Computed values

## 1T-vanadium diselenide (P-3m1, trigonal), (0001) in-plane biaxial strain of -1.6%
r2SCAN+D3(BJ) results
length of lattice vector a: 3.347 Å
c: 6.166 Å
ρ_calc: 5.800 g/cm^3
average nearest-neighbour interatomic distance: 2.478 Å
d_min(Se–first shell): 2.478 Å
maximum first-shell bond length around selenium: 2.478 Å
measured: unstrained VSe2 (P-3m1): a = 3.352 Å

## RbCuO2 (rubidium copper oxide) (Cmcm, orthorhombic)
DFT-r2SCAN results
ρ_calc: 3.869 g/cm^3
average nearest-neighbour interatomic distance: 2.065 Å
length of lattice vector a: 4.839 Å
length of lattice vector b: 11.88 Å
c: 5.406 Å
mean distance between the rubidium site and the 6 closest atoms: 2.907 Å
measured: a = 4.78, b = 12.02, c = 5.43 Å (diffraction, on the paper's own axes)

## InHfSeS (R3m, rhombohedral)
r2SCAN-L results
electronic DOS in a window of about ±0.2 eV centered on the Fermi energy: 0.438 states/eV per atom
Fermi velocity averaged over the Fermi surface: 5.028 10⁵ m/s

## intermetallic CaIrGaZn (R3m, rhombohedral)
OFR2 results
electronic DOS in a window of about ±0.2 eV centered on the Fermi energy: 0.537 states/eV per atom
Fermi velocity averaged over the Fermi surface: 4.768 10⁵ m/s

## Hf5ZrO6 (P-6), +1.5% shear strain between [1-100] and [0001]
DFT-r2SCAN results
electronic DOS in a window of about ±0.4 eV centered on the Fermi energy: 0.042 states/eV per atom
E(ε) − E(0): 1.270 meV/atom
τ: 2.168 GPa

## ordered Mg0.5Cd0.5Te (I-42d, tetragonal)
DFT (LDA) results
volume per atom: 32.4 Å^3/atom

## Mg2WRh3 (P4/mmm)
MACE-MPA-0 (machine-learned potential) results
compression modulus: 141 GPa

## intermetallic IrPd3Al4 (P4/mmm, tetragonal)
DFT-HSE06 results
remark: doubtful: it includes the strain energy of another functional's geometry
ΔHf: -1.07 eV atom⁻¹

## ZrGe (zirconium monogermanide) (P63/mmc, hexagonal)
DFT-r2SCAN results
ρab (phonon-limited, 300 K): 28.73 μΩ cm
c-axis resistivity due to electron-phonon scattering at room temperature: 21.57 μΩ cm
λ: 0.233
conduction-electron mean free path at room temperature: 11.87 nm
measured: ZrGe (Pnma): resistivity 61.8 μΩ cm (298 K)

## BaCaZn2Al2 (P-3m1)
PET-OMAD-S (machine-learned potential) results
volume per atom: 24.3 Å^3/atom

## intermetallic Zn2Al (P-3m1, trigonal)
r2SCAN-L results
remark: doubtful: the k-mesh, or the interpolation on it, may be too coarse
electronic DOS in a window of about ±0.2 eV centered on the Fermi energy: 0.227 states/eV per atom

## GaSiO3 (P-31m, trigonal)
DFT-r2SCAN results
average ε∞: 3.303
long-wavelength index of refraction (isotropic average): 1.817
Δn (ne − no): 0.068

## MoTa2CN2 (Ama2, orthorhombic)
SevenNet-l3i5 (machine-learned potential) results
volume per atom: 11.5 Å^3/atom

## TiCsO6I (P312, trigonal)
DFT (LDA) results
remark: doubtful: it includes the strain energy of another functional's geometry
ΔHf: -1.94 eV atom⁻¹

## Ba2HFBr2 (P-4m2, tetragonal)
vdW-DF2 results
volume per atom: 27.1 Å^3/atom

## Cd4Bi (P-3m1)
PET-OMat-S (machine-learned potential) results
single-crystal elastic constant C11: 31.82 GPa
single-crystal elastic constant C12: 38.96 GPa
single-crystal elastic constant C13: 35.47 GPa
single-crystal elastic constant C33: 65.64 GPa
single-crystal elastic constant C44: 2.56 GPa